Computed values

* MgBeSe2 in P63mc: HSE06@PBE calculated smallest direct gap 3.558 eV
* MgLiP in P4/nmm: HSE06@PBE calculated smallest direct gap 2.441 eV
* MgCaNH in I41md, +0.75% (100) biaxial strain: PBE+D3(BJ) calculated smallest direct gap 1.637 eV
* AlSr3As3 in Cmce, -1.5% [100] uniaxial strain: HSE06@PBE calculated smallest direct gap 1.652 eV
* ordered Mg0.5Cd0.5Te in P-4m2: PBE+D3 calculated smallest direct gap 1.368 eV
* SnZn2SiO6 in R3: PBE0@PBE calculated smallest direct gap 5.137 eV
* TiS2 (titanium disulfide) in P-3m1, +2% (0001) biaxial strain: r²SCAN+rVV10 calculated smallest direct gap 0.575 eV
* RuAsS in P21/c, with the lattice vectors of FeAsS: HSE calculated smallest direct gap 2.172 eV
* Mo2SSe2Te in P3m1: HSE calculated smallest direct gap 1.221 eV
* PbSnO3 (lead metastannate) in Pm-3m, with the lattice vectors of PbTiO3: GGA-PBE calculated smallest direct gap 2.982 eV; vs measured: unstrained PbSnO3 (Fd-3m): band gap 2.8 eV (powder, UV-vis diffuse reflectance)
* GeSe (germanium selenide) in Fm-3m, with the lattice vectors of SnSe: SCAN calculated smallest direct gap 0.545 eV; vs measured: unstrained GeSe (Pnma): smallest direct gap 1.15 eV (single crystal, room-temperature absorption)
* 4H-silicon carbide, -1% [0001] uniaxial strain: GW (G0W0@PBE) calculated smallest direct gap 4.379 eV; vs measured: unstrained SiC (3C, F-43m): smallest direct gap 6.0 eV (298 K)
* tetragonal rutile tin dioxide, under biaxial strain of +1.6% in the (001) plane, other dimensions fixed: HSE06@PBE calculated smallest direct gap 2.404 eV; vs measured: unstrained SnO2 (rutile, P42/mnm): band gap 3.8 eV (powder, UV-vis-NIR diffuse reflectance)
* GaAlAs2 in P3m1: HSE06@PBE calculated smallest direct gap 1.754 eV
* GaB5As6 in Pmm2: HSE06@PBE calculated smallest direct gap 1.203 eV
* MoS2 (molybdenum disulphide), nanosheet, biaxially strained in plane by +1.2%: HSE06@PBE calculated smallest direct gap 2.000 eV
* spinel Rh2MgO4 in Fd-3m, -3% [001] uniaxial strain: rSCAN calculated smallest direct gap 1.531 eV
* ordered Mg0.5Zn0.5O in P4/mmm, -2.4% [110] uniaxial strain: GW (G0W0@PBE) calculated smallest direct gap 4.086 eV; vs measured: Mg0.5Zn0.5O (alloy, P63mc): band gap 4.5 eV (film)
* CuGaSiO4 in Cc: HSE calculated smallest direct gap 2.307 eV
* NaAgNb2O6 in R3: HSEsol calculated smallest direct gap 3.363 eV
* GaBPAs in R3m: HSE06@PBE calculated smallest direct gap 1.959 eV
* NbTaNa2O6 in P4/mmm, +3.6% [110] uniaxial strain: HSE06@PBE calculated smallest direct gap 3.932 eV
* PbTiO3 (PTO) in I4/mcm, at p = 4 GPa: GGA-PBE calculated smallest direct gap 1.555 eV
* ScNbO4 (scandium niobate) in Cmmm, +1.2% shear, axes [100] and [001]: GGA-PBEsol calculated smallest direct gap 2.237 eV; vs measured: ScNbO4 (P2/c): optical gap 4.8 eV (from a fit with excitons, not a Tauc plot, at room temperature, by diffuse reflectance, on a powder)